Simulation summary

In experiments on Bi2Se3 (tetradymite-type layered, R-3m), the optical gap is 0.52 eV (few layers, film, 6 layers, optical absorption). We ran HSE06@PBE on an atomically thin sheet of rhombohedral Bi$_2$Se$_3$ (2 layers thick) and found that its calculated minimum direct energy gap is 0.865 eV.
When the (010) surface plane of SnCa (Cmcm) (t$_{film}$ = 11.5 Å) is calculated with LDA, the electronic DOS in a window of about ±0.2 eV centered on the Fermi energy is 0.468 states/eV per atom.
When In$_3$AsSb$_2$ (P3m1) is calculated with PET-MAD-S 1.6 (machine-learned potential), the mean atomic volume is 32.7 A^3/atom.
When Co$_4$NiCuS$_8$ (F$\bar{4}$3m) is calculated with r2SCAN, the mean atomic volume is 14.7 A^3/atom.
When a neutral vacancy on the P sublattice in Al$_2$InN$_2$P (P3m1) (relative to the pure elements, supercell of 24 atoms) is calculated with PET-MAD-S 1.6 (machine-learned potential), the formation enthalpy is 2.30 eV.
We ran PBE on the (11$\bar{2}$0) surface plane of WC-type TaN (t$_{film}$ = 5.9 Å) and found that its electronic DOS in a window of about ±0.2 eV centered on the Fermi energy is 0.576 states/eV per atom.
We ran PBE on an O-for-F substitution in PtCs$_2$F$_6$ (Fm$\bar{3}$m) (doped with 16.7% oxygen) and found that its net spin magnetic moment per cell is 1 Bohr magnetons and its maximum atom-resolved spin moment is 0.662 Bohr magnetons.
We ran r2SCAN on VYO$_4$ (I4$_1$/amd) (remark: doubtful: it includes the strain energy of another functional's geometry) and found that its E$_{form}$ is -3.31 eV atom⁻¹.
When the (10$\bar{1}$0) surface plane of SnKAs (P6$_3$mc) (t$_{film}$ = 7.1 Å) is calculated with rev-vdW-DF2, the E$_{surf}$ is 0.62 J/m2.
We ran PBE+D3(BJ) on a neutral vacancy on the Zr sublattice in ZrSeTe (P3m1) (27-atom supercell) and found that its average outward displacement of the defect's nearest neighbors is -0.061 Å and its largest displacement magnitude among host-lattice atoms is 0.093 Å.
When the (110) surface plane of SnSeS (Imma) (t$_{film}$ = 5.4 Å) is calculated with r2SCAN, the E$_{surf}$ is 0.32 J/m2.
When PbSn$_3$O$_4$ (I4mm) is calculated with PBE+D3(BJ), the lattice constant a is 5.490 Å, the lattice parameter c is 9.647 Å, the calculated density is 7.167 g/cm^3, the nearest-neighbor distance averaged over all atoms is 2.249 Å and the average distance from Sn to its 4 nearest neighbors is 2.231 Å.
We ran vdW-DF-cx on a Zn-for-Be substitution (site 3 of 3) in Al$_4$Fe$_2$Be$_5$ (C2/m) (site fraction 1/15) (remark: doubtful: it includes the strain energy of another functional's geometry) and found that its substitution energy is 0.71 eV.
We ran PBEsol on ordered AlSb$_{0.75}$As$_{0.25}$ (P$\bar{4}$3m) and found that its calculated density is 4.117 g/cm^3, its nearest-neighbor distance averaged over all atoms is 2.567 Å, its lattice constant a is 6.047 Å and its average distance from Al to its 4 nearest neighbors is 2.620 Å.
We ran PBEsol on a neutral vacancy on the Ti sublattice (11-fold site) in NiPdTi$_2$Si$_4$ (Pm) (relative to the pure elements, supercell of 32 atoms) and found that its formation enthalpy is 2.41 eV.
As measured, TiSi2 (Fddd) has a volume of 14.14 Å³/atom (diffraction). When C49 TiSi2 (Cmcm) is calculated with MACE-MPA-0 (machine-learned potential), the mean atomic volume is 14.3 A^3/atom.
When HfWSe$_4$ (Cm) is calculated with r2SCAN+D3(BJ), the mean atomic volume is 22.4 A^3/atom.
When a vanadium-for-Mo substitution (site 2 of 2) in MoTiN$_2$ (P3m1) (site fraction 1/8) is calculated with LAK, the electronic DOS in a window of about ±0.4 eV centered on the Fermi energy is 0.505 states/eV per atom.
We ran PBE on the (0001) surface of hcp Ru (P63/mmc) (8.5 Å film) (remark: doubtful: it includes the strain energy of another functional's geometry) and found that its E$_{surf}$ is 2.64 J/m2.
In the lab, SiO2 (P41212) shows a volume of 14.35 Å³/atom (diffraction). When alpha-cristobalite SiO2 (P41212) is calculated with PBEsol, the mean atomic volume is 14.7 A^3/atom.
We ran PET-OMat-S (machine-learned potential) on ZnAgMg$_2$ (Fm$\bar{3}$m) and found that its mean atomic volume is 18.2 A^3/atom.
We ran PET-MAD-S 1.6 (machine-learned potential) on a neutral vacancy on the Si sublattice (site 1 of 2) in Pd$_6$GeSi$_2$ (P3) (relative to the pure elements, supercell of 27 atoms) and found that its formation enthalpy is 2.20 eV.
We ran r2SCAN on Bi2TiAlO6 (I4mm) and found that its electronic DOS in a window of about ±0.4 eV centered on the Fermi energy is 0.185 states/eV per atom, its spin polarization ratio near the Fermi energy is 52.73 % and its maximum atom-resolved spin moment is 0.583 Bohr magnetons.
We ran MACE-MPA-0 (machine-learned potential) on a neutral vacancy on the Si sublattice in Pb$_2$SnSiGe$_4$ (Amm2) (relative to the pure elements, supercell of 32 atoms) and found that its formation enthalpy is 0.68 eV.
We ran PET-MAD-S 1.6 (machine-learned potential) on ordered Cs$_{0.25}$K$_{0.75}$F (Pm$\bar{3}$m) and found that its E$_{form}$ is -2.89 eV atom⁻¹.
Experiment gives Fe0.5Ni0.5 (alloy, Fm-3m) a saturation moment per atom of 1.69 μB (experimental value quoted from Swartzendruber et al.). When NiFe (Pm$\bar{3}$m) is calculated with LDA, the magnetic moment is 1.64 Bohr magnetons per atom.
We ran PBE on the (11$\bar{2}$0) surface plane of SnCdTe$_2$ (R$\bar{3}$m) (t$_{film}$ = 4.4 Å) and found that its E$_{surf}$ is 0.10 J/m2.
When PdSbSe (P213) is calculated with PBE (remark: doubtful: it includes the strain energy of another functional's geometry), the E$_{form}$ is -0.34 eV atom⁻¹.
We ran SevenNet-0 (machine-learned potential) on a neutral vacancy on the Nb sublattice in fcc NbH$_2$ (supercell size: 48 atoms, chemical potential limit: Nb-rich) and found that its formation enthalpy is 1.14 eV.
When SnTl$_2$Cl$_6$ (I4/mmm) is calculated with PBEsol, the electron effective mass m* is 0.42 m₀.
When the (010) surface plane of ordered Ta$_{0.5}$Nb$_{0.5}$Sb (Imm2) (t$_{film}$ = 5.6 Å) is calculated with PBEsol, the E$_{surf}$ is 1.80 J/m2.
In experiments on bulk MgO (Fm-3m), the band gap is 7.7 eV (direct, optical). When the (001) surface plane of periclase (MgO) (t$_{film}$ = 12.6 Å) is calculated with HSEsol, the calculated minimum direct energy gap is 5.084 eV.